DFT results

According to r2SCAN+U, Al3VO6 (space group P-1) has a volume per atom of 9 Å3/atom.
According to r2SCAN meta-GGA, Pb2Ag5O6 (space group P-31m) has a volume per atom of 15 Å3/atom. Experimentally, it has a volume of 15.03 Å³/atom (diffraction).
At the r2SCAN+rVV10 level, La2OsI2 (space group P-3m1) shows a volume per atom of 35 Å3/atom.
According to r2SCAN meta-GGA, Ta5GeB2 (space group I4/mcm) has a volume per atom of 14 Å3/atom.